| Compound | Space group | Case | Theory | Result | expt. |
|---|---|---|---|---|---|
| Li2HfWO6 | R3 | +3.6% uniaxial strain along [0001] | GGA-PBE | hole effective mass (harmonic mean over directions) 1.947 m0; strain energy Es 8.543 meV/atom; uniaxial stress (tension positive) 7.252 GPa | - |
| SnPtS4 | #10 | - | PBE+D3(BJ) | heat of formation -0.5 eV atom⁻¹ | - |
| RuCoSnAl | #99 | +2% biaxial strain in the (001) plane, other dimensions held | r²SCAN | N(E) within ~0.2 eV of EF 0.313 states/eV per atom; near-EF spin polarization 10.99 %; maximum atom-resolved spin moment 0.923 μB | - |
| β-tridymite SiO2 | P63/mmc | - | LDA | mean atomic volume 17 A^3/atom | volume 15.23 Å³/atom (diffraction) |
| A15 V3Ge | Pm-3n | +0.75% uniaxial strain along [001] | PET-OMat-S (machine-learned potential) | strain energy Es 0.201 meV/atom; uniaxial stress (tension positive) 0.713 GPa | - |
| ScAl3C3 | #194 | +0.5% uniaxial strain along [0001] | r²SCAN | strain energy Es 0.257 meV/atom; uniaxial stress (tension positive) 1.545 GPa | - |
| La3AgGeS7 | #173 | - | r²SCAN | mean atomic volume 23 A^3/atom | - |
| GaAl2AsSb2 | #156 | -2.25% biaxial strain in the (0001) plane | SevenNet-0 (machine-learned potential) | strain energy Es 7.855 meV/atom; average of the two in-plane principal stresses (tension taken as positive) -2.058 GPa | - |
| Ga2AlSbAs2 | #44 | - | GGA-PBEsol | lowest q = 0 optical phonon frequency ν_opt (minus sign if imaginary) 59.12 cm⁻¹ | - |
| TaWMo | #156 | - | MACE-MPA-0 (machine-learned potential) | heat of formation -0.1 eV atom⁻¹ | - |
| ordered Ge0.5Si0.5O2 | #4 | +1.5% biaxial strain in the (001) plane | GGA-PBEsol | electron effective mass 0.58 m0 | - |
| Hf2W | Fmmm | - | SCAN | N(E) within ~0.2 eV of EF 1.306 states/eV per atom; average band velocity magnitude at EF 3.644 10⁵ m/s | - |